Computed values

Ti6Cu4InPb5 (space group Amm2) by DFT-r2SCAN -> volume 18.5 Å³ per atom
Sc$_{5}$MoN$_{6}$ (space group C2/m, monoclinic) by DFT-PBEsol -> volume 10.7 Å³ per atom
ordered In$_{0.75}$Ga$_{0.25}$P (space group Pm-3m, cubic) by BEEF-vdW -> volume 20.6 Å³ per atom
CsRbAg$_{6}$Te$_{4}$ (space group C2/m, monoclinic) by DFT-r2SCAN -> volume 38.0 Å³ per atom
HfTiMnRh (space group P4mm) by DFT-PBEsol -> volume 14.7 Å³ per atom
CdCN$_{2}$ (space group R-3m, rhombohedral) by DFT-PBEsol -> volume 13.0 Å³ per atom [expt.: volume = 13.10 Å³/atom (diffraction)]
WRhPt (space group Imm2, orthorhombic) by PET-OMat-S (machine-learned potential) -> volume 15.0 Å³ per atom
alpha-OsP$_{4}$ by DFT-PBEsol -> volume 15.3 Å³ per atom
Pb3SSeTe (space group C2/m) by DFT-HSE06 -> volume 30.1 Å³ per atom
Hf$_{2}$ZrSnSe$_{7}$S (space group Cm, monoclinic) by r2SCAN+rVV10 -> volume 25.9 Å³ per atom
Mn12W2CrFe (space group Imm2) by MACE-MPA-0 (machine-learned potential) -> volume 11.9 Å³ per atom
FeIr$_{2}$Ga$_{4}$ (space group C2/m, monoclinic) by DFT-HSE06 (remark: doubtful) -> volume 15.1 Å³ per atom
Pb$_{8}$Mg$_{2}$TeS$_{5}$Se$_{4}$ (space group Amm2, orthorhombic) by PET-OMat-S (machine-learned potential) -> volume 27.7 Å³ per atom
tetragonal InTe (space group I4/mcm) by DFT-r2SCAN -> volume 33.3 Å³ per atom [expt.: InTe (Fm-3m): volume = 29.22 Å³/atom (diffraction)]
Ca$_{5}$MgTe$_{6}$ (space group C2/m, monoclinic) by SevenNet-l3i5 (machine-learned potential) -> volume 31.8 Å³ per atom
KSmF$_{4}$ (space group Pnma, orthorhombic) by DFT-PBEsol -> volume 14.5 Å³ per atom [expt.: volume = 15.10 Å³/atom (diffraction)]
Sc$_{2}$RuSn (space group P4/mmm, tetragonal) by MACE-MPA-0 (machine-learned potential) -> volume 19.7 Å³ per atom
Ta2NiPtSi2 (space group P-4m2) by DFT-r2SCAN -> volume 16.3 Å³ per atom
InPS (space group P2$_{1}$/m, monoclinic) by DFT-PBEsol -> volume 20.0 Å³ per atom
TiIrZn2 (space group P21/m) by PET-MAD-S 1.6 (machine-learned potential) -> volume 14.4 Å³ per atom
NiCu$_{6}$ (space group P-1, triclinic) by EAM (force field) -> volume 11.7 Å³ per atom
Pt$_{4}$Cu$_{3}$Sn (space group I4/mmm, tetragonal) by DFT-r2SCAN -> volume 14.4 Å³ per atom
RbBiH (space group P-1, triclinic) by DFT-r2SCAN -> volume 33.5 Å³ per atom
Ti$_{5}$Mo (space group P-1, triclinic) by r2SCAN+SOC -> volume 16.8 Å³ per atom